DFT results

## TiZrPb2O6 (P4/mmm)
GGA-PBEsol results
remark: doubtful: it includes the strain energy of another functional's geometry
ΔE_f: -2.59 eV per atom

## Al2GaInN4 (Pm)
LDA results
effective mass of electrons: 0.21 m₀

## MnCdTe2 (P-3m1), uniaxial strain ε = -1% along [0001]
LDA results
lattice parameter a: 4.085 Å
cell length c: 6.616 Å
mass per unit volume: 7.339 g cm⁻³
average nearest-neighbor distance: 2.834 Å
minimum first-shell distance around Te: 2.784 Å
longest center-to-vertex distance in the Te coordination polyhedron: 2.985 Å

## SbVSe4 (P-6m2), uniaxial strain ε = +0.5% along [11-20]
LDA results
mean density of states in a window of roughly ±0.2 eV centred on E_F: 0.515 states/eV per atom
spin polarization ratio near the Fermi energy: -30.49 %
largest atomic spin magnetic moment: 0.982 μB

## HfS2, sheet
LDA results
E_vac − E_VBM: 6.37 eV

## Ga3P2Sb (I-4m2)
PBE+D3 results
elastic stiffness c33: 100.5 GPa
elastic stiffness c44: 48.28 GPa
Poisson's ratio ν_H in the Hill approximation: 0.243
Vickers hardness predicted by an empirical model: 5.988 GPa
aggregate compressional wave velocity V_P: 5.032 km s⁻¹
isotropic aggregate V_S: 2.931 km s⁻¹

## NiCu3As2 (P-4m2)
LDA results
cell volume per atom: 13.0 Å³ per atom

## PbPt6Sb (P4/mmm), uniaxial strain ε = -1.5% along [110]
GGA-PBE results
cell volume per atom: 17.3 Å³ per atom

## SiGe5Sb8 (Pm)
MACE-MPA-0 (machine-learned potential) results
remark: without LO-TO splitting
highest phonon wavenumber at q = 0 (without LO–TO splitting): 294 cm^-1

## Mo2W2S7Te (P3m1)
GFN1-xTB (tight binding) results
K_0: 65 GPa

## CuNb (P4/nmm)
PET-MAD-S 1.6 (machine-learned potential) results
remark: without LO-TO splitting
highest phonon wavenumber at q = 0 (without LO–TO splitting): 227 cm^-1

## V2Al5 (P4/mbm), +1% biaxial strain in the (001) plane, other dimensions held
GGA-PBEsol results
average nearest-neighbor distance: 2.678 Å
minimum first-shell distance around Al: 2.658 Å
longest center-to-vertex distance in the Al coordination polyhedron: 2.946 Å

## cubic PbHfO3 (Pm-3m), at 3 GPa
WC results
effective mass of electrons: 0.26 m₀

## AlGaCu2O4 (P-3m1), uniaxial strain ε = +0.5% along [11-20]
GGA-PBEsol results
strain-induced change in total energy: 0.157 meV atom⁻¹
applied uniaxial stress (σ > 0 for tension): 1.159 GPa

## Ga2CO (P3m1)
SevenNet-l3i5 (machine-learned potential) results
cell volume per atom: 12.8 Å³ per atom

## TiWVC2 (R3m)
GGA-PBEsol results
mean density of states in a window of roughly ±0.2 eV centred on E_F: 0.441 states/eV per atom

## ZnMgO2 (R3m), (0001) plane strained biaxially by -2.4%
TPSS results
calculated band gap: 1.73 eV
observed: Mg0.5Zn0.5O (alloy): band gap = 4.5 eV (film)

## VCdO3 (Cmmm)
GGA-PBEsol results
cell volume per atom: 16.0 Å³ per atom
observed: VCdO3 (Pnma): volume = 13.39 Å³/atom (diffraction)

## PtAgIr3 (R3m), on the lattice of PtAgCu3
GGA-PBEsol results
mean density of states in a window of roughly ±0.2 eV centred on E_F: 0.982 states/eV per atom

## GaInSSe (P3m1), +2.4% equibiaxial strain in (0001), other strain components zero
PBE+D3(BJ) results
average nearest-neighbor distance: 2.529 Å
minimum first-shell distance around Se: 2.517 Å
longest center-to-vertex distance in the Se coordination polyhedron: 2.639 Å

## InLiPCl (R3m), at 8 GPa
PBE+D3 results
cell volume per atom: 18.3 Å³ per atom

## Li7NaO4 (Cm)
SevenNet-0 (machine-learned potential) results
cell volume per atom: 9.2 Å³ per atom

## NaLiTaNbO6 (R3), -0.75% biaxial strain in the (0001) plane
PET-OMat-S (machine-learned potential) results
cell volume per atom: 11.7 Å³ per atom

## SnSi2Ge3 (Cm), Cm configuration, 50% heteroatomic pairs
r²SCAN results
remark: doubtful: it includes the strain energy of another functional's geometry
ΔE_f: 0.06 eV per atom